tantalum hemicarbide (Ta2C) (Pbcn) by DFT (PBEsol) => density 15.21 g/cm³, mean distance to the nearest neighbour 2.163 Å, lattice constant a 4.903 Å, lattice constant b 6.204 Å, lattice constant c 5.368 Å, mean distance from the Ta site to its 3 nearest neighbours 2.176 Å; vs experimental value: Ta2C (hexagonal): density = 15.1 g/cm³ (298 K)
SnCdSe2 (P-6m2) by rev-vdW-DF2 => density 4.842 g/cm³, mean distance to the nearest neighbour 2.687 Å, lattice constant a 4.258 Å, lattice constant c 17.00 Å, mean distance from the Cd site to its 3 nearest neighbours 2.553 Å
Ru2PtNiSi4 (Pm) by DFT (PBE) => density 8.627 g/cm³, mean distance to the nearest neighbour 2.391 Å, lattice constant a 5.535 Å, lattice constant b 3.119 Å, lattice constant c 6.336 Å, β of the conventional cell 90.23 °
Mg2Pb2SSeTe2 (P4mm) by rev-vdW-DF2 => density 6.168 g/cm³, mean distance to the nearest neighbour 2.843 Å, lattice constant a 4.310 Å, lattice constant c 12.02 Å, mean distance from the Pb site to its first shell of neighbours 3.000 Å
LaRhGe3 (I4mm) by DFT (PBEsol) => density 7.875 g/cm³, mean distance to the nearest neighbour 2.569 Å, lattice constant a 4.396 Å, lattice constant c 10.03 Å, mean distance from the Rh site to its 5 nearest neighbours 2.423 Å; vs experimental value: a = 4.419, c = 10.049 Å (body-centred tetragonal, non-centrosymmetric, 300 K, powder XRD)
InBSb2 (P3m1) by DFT (PBEsol) => density 6.375 g/cm³, mean distance to the nearest neighbour 2.498 Å, lattice constant a 3.564 Å, lattice constant c 26.22 Å, mean distance from the B site to its 4 nearest neighbours 2.225 Å
3C-SiC (F-43m), -0.5% biaxial strain in the (001) plane by DFT (PBEsol) => density 3.236 g/cm³, mean distance to the nearest neighbour 1.883 Å, shortest distance from Si to its first shell of neighbours 1.883 Å, longest distance from Si to its first shell of neighbours 1.883 Å, strain normal to the (001) plane 0.349 %; vs experimental value: unstrained SiC (β, F-43m): density = 3.2 g/cm³ (powder)
CrFePtNi (P4mm) by DFT (PBE) => density 11.90 g/cm³, mean distance to the nearest neighbour 2.551 Å, lattice constant a 2.623 Å, lattice constant c 7.334 Å, mean distance from the Cr site to its 12 nearest neighbours 2.599 Å
AgLiTa2O6 (R3) by DFT (PBEsol) => density 8.326 g/cm³, mean distance to the nearest neighbour 1.998 Å, lattice constant a 5.344 Å, lattice constant c 13.85 Å, mean distance from the Ag site to its 6 nearest neighbours 2.520 Å
NbPtS2Se2 (Imm2) by DFT (PBE) => density 6.510 g/cm³, mean distance to the nearest neighbour 2.449 Å, lattice constant a 6.838 Å, lattice constant b 7.563 Å, lattice constant c 10.06 Å, mean distance from the Nb site to its 6 nearest neighbours 2.562 Å
InB5N4Sb2 (Cm) by rev-vdW-DF2 (remark: doubtful: the cells may differ in a second way, such as a distortion that only some of them made, so their differences needn't come from the stated change) => density 4.829 g/cm³, mean distance to the nearest neighbour 1.732 Å, lattice constant a 15.54 Å, lattice constant b 2.713 Å, lattice constant c 9.241 Å, β of the conventional cell 124.2 °
Nb2CoCu (Pm) by DFT (PBEsol) => density 9.124 g/cm³, mean distance to the nearest neighbour 2.582 Å, lattice constant a 2.719 Å, lattice constant b 4.363 Å, lattice constant c 4.746 Å, β of the conventional cell 94.70 °
MgBNi3 (Pm-3m) by DFT (PBE) => density 6.063 g/cm³, mean distance to the nearest neighbour 2.094 Å, lattice constant a 3.867 Å, mean distance from the B site to its 6 nearest neighbours 1.934 Å
InB3N2P2 (P3m1) by rev-vdW-DF2 => density 3.538 g/cm³, mean distance to the nearest neighbour 1.861 Å, lattice constant a 3.109 Å, lattice constant c 13.30 Å, mean distance from the In site to its 3 nearest neighbours 2.034 Å
K2TaVO6 (P4/mmm) by DFT (PBEsol) => density 5.686 g/cm³, mean distance to the nearest neighbour 2.075 Å, lattice constant a 3.912 Å, lattice constant c 7.747 Å, mean distance from the V site to its 6 nearest neighbours 1.926 Å
Cs2NaSbCl6 (P4/mmm), ordered P4/mmm structure with 33% unlike-atom pairs by DFT (PBEsol) => density 3.285 g/cm³, mean distance to the nearest neighbour 2.793 Å
CsCl-type HfCo by DFT (PBE) => density 12.48 g/cm³, mean distance to the nearest neighbour 2.738 Å, lattice constant a 3.162 Å, mean distance from the Hf site to its 8 nearest neighbours 2.738 Å; vs experimental value: a = 3.165 Å (primitive cubic, powder, mechanically alloyed)
niobium mononitride (NbN) (Fm-3m) by DFT (LDA) => density 8.582 g/cm³, mean distance to the nearest neighbour 2.179 Å, lattice constant a 4.358 Å, shortest distance from Nb to another atom 2.179 Å; vs experimental value: density = 8.4 g/cm³ (fcc, 298 K), a = 4.42 Å (rock salt)
B2 LiAg, uniaxially strained by +1% along [110] by DFT (PBEsol) => density 6.319 g/cm³, mean distance to the nearest neighbour 2.689 Å, shortest distance from Ag to its first shell of neighbours 2.689 Å, longest distance from Ag to its first shell of neighbours 2.703 Å, mean transverse strain -0.314 %; vs experimental value: unstrained LiAg (CsCl type, Pm-3m): density = 5.99 g/cm³
Pb5Zr3Hf2O15 (R3m) by DFT (PBE) => density 8.514 g/cm³, mean distance to the nearest neighbour 2.126 Å, lattice constant a 5.912 Å, lattice constant c 36.86 Å, mean distance from the Hf site to its first shell of neighbours 2.081 Å
Cu2IrAg (C2/m) by DFT (PBEsol) => density 13.05 g/cm³, mean distance to the nearest neighbour 2.610 Å, lattice constant a 8.656 Å, lattice constant b 2.644 Å, lattice constant c 4.816 Å, β of the conventional cell 99.44 °
KScPb2O6 (Amm2) by DFT (r2SCAN) => density 6.460 g/cm³, mean distance to the nearest neighbour 2.169 Å, lattice constant a 8.437 Å, lattice constant b 5.889 Å, lattice constant c 6.151 Å, mean distance from the Pb site to its 6 nearest neighbours 2.165 Å
CSi5 (P3m1) by DFT (PBEsol) => density 2.546 g/cm³, mean distance to the nearest neighbour 2.125 Å, lattice constant a 3.571 Å, lattice constant c 9.004 Å, mean distance from the C site to its 4 nearest neighbours 2.076 Å
LaMgGe (I4_1md) by DFT (r2SCAN) => density 5.037 g/cm³, mean distance to the nearest neighbour 2.860 Å, lattice constant a 4.465 Å, lattice constant c 15.60 Å, mean distance from the Mg site to its 3 nearest neighbours 2.589 Å